Simulation summary

r2SCAN gives InW3Te3 (space group #176) a K0 of 38 GPa.

r2SCAN predicts that V4WSi3 (space group #140) has a shear modulus of elasticity of 138 GPa and an E of 342 GPa.

r2SCAN+U gives NbWO5 (space group C2/c) a maximum magnetic moment on an individual atom of 0.42 μ_B, a magnetization of 0.00 T and an energy by which FM order is favored over the best competing order of -1 meV per magnetic atom.

r2SCAN+rVV10 gives CsBa6HfRu4O18 (space group #156) a maximum magnetic moment on an individual atom of 1.44 μ_B, a magnetization of 0.00 T and an energy by which FM order is favored over the best competing order of -52 meV per magnetic atom.

r2SCAN+rVV10 gives CsLi3MgTe3 (space group #67) a shear modulus of elasticity of 15 GPa and an E of 36 GPa.

r2SCAN gives ordered MnGe0.25Si0.75 (space group #146) a magnetization M of 1.03 μB/atom.

r2SCAN predicts that V4WC4 (space group #87) has a K0 of 274 GPa.

r2SCAN, averaged at 300 K, over all directions predicts that Li2ZnSiS4 (space group #7) has an average effective mass of holes of 1.34 m0.

r2SCAN+rVV10, against HSE06's band edges predicts that hydrogen in an interstitial position (H_i) in AuP5O13 (space group #9) has a donor ionization energy of 2.27 eV, an acceptor charge transition level referenced to the VBM of 0.69 eV, an energy separation between the deepest defect level and the nearest band edge of 0.69 eV and a formation energy of interstitial H⁺ with the Fermi level at the valence band maximum of 0.51 eV.

the study of a defect (r2SCAN, along one configuration coordinate) gives a carbon dopant on a nitrogen site (CN) in Cd2ZrSiN4 (space group #7) an acceptor emission bandwidth at RT of 0.43 eV and a defect Huang-Rhys factor S of 7.3.

r2SCAN predicts that TlTaF6 (space group #206) has an atomic volume of 18.0 Å^3/atom.

r2SCAN+rVV10 predicts that P4O6 (space group P21/m) has an atomic volume of 16.3 Å^3/atom. Measurements on P4O6 (P21/m) find a volume of 16.60 Å³/atom (diffraction).

r2SCAN+rVV10 predicts that Ta2Se (space group #129) has an energy of exfoliation of 33.8 meV/Å^2 and an exfoliation energy excluding the vdW contribution of 8.4 meV/Å^2.

r2SCAN gives Ta17Sb3Se4 (space group #35) a mass density of 13.42 g/cm^3, an energy above the convex hull of competing phases of 121 meV/atom, a cohesive energy of 6.61 eV per atom and a N(EF) of 0.42 per eV per atom.

r2SCAN gives CuScTiSe2S2 (space group #91) a magnetization M of 0.00 μB/atom.

r2SCAN gives Ta4MnSi3 (space group #140) a K0 of 210 GPa.

r2SCAN predicts that the Ta4Fe2Al (21-31) surface (space group #191) has a surface formation energy of 2.75 J m⁻².

RPBE predicts that the Rh5AgIn6 (001) surface (space group #47) has an adsorption energy of atomic hydrogen at the GGA-RPBE level of -0.22 eV.

r2SCAN predicts that Ni16Pt16Ge6Si24BAs (space group P1) has a shear modulus of elasticity of 79 GPa and an E of 205 GPa.

r2SCAN+rVV10 predicts that Sr3Au2 (space group R-3) has an atomic volume of 32.5 Å^3/atom. As measured, it has a volume of 32.59 Å³/atom (diffraction).

r2SCAN predicts that Lu2MgHfO6 (space group #14) has a formation energy from the elements of -3.62 eV per atom.

r2SCAN+rVV10 gives Sc4GeTe3 (space group #65) a K0 of 71 GPa.

r2SCAN+rVV10 predicts that Mg2Al2Se5 (space group #5) has a K0 of 42 GPa.

r2SCAN+U gives MgFe3Ge2O8 (space group #166) a formation energy from the elements of -1.95 eV per atom.

G0W0 with the Bethe-Salpeter equation (from r2SCAN) gives PdHf15O32 (space group P1) a theoretical optical band gap (G0W0-BSE) of 2.23 eV and a theoretical electron–hole binding energy counted in the optical gap E_opt of 1.47 eV.

r2SCAN+rVV10 predicts that the TaVO4 (011) surface (space group #18) has a surface formation energy of 1.31 J m⁻².

r2SCAN gives MnGa15As15Se (space group Cm) a K0 of 70 GPa.

r2SCAN predicts that Ni2ZnSn2 (space group P-3m1) has a K0 of 117 GPa.

r2SCAN predicts that WC-type ruthenium monoboride has a shear modulus of elasticity of 193 GPa and an E of 484 GPa.

r2SCAN predicts that the (21-30) surface of Ba6CuSb2 (space group P-62m) (remark: perhaps lowered by a distortion) has a surface formation energy of 0.35 J m⁻².

B3LYP predicts that AgAu18Al17S36 (space group P-3m1) has a formation energy from the elements of -0.87 eV per atom.

r2SCAN+rVV10 gives Tl2HfO3 (space group P21) a K0 of 32 GPa.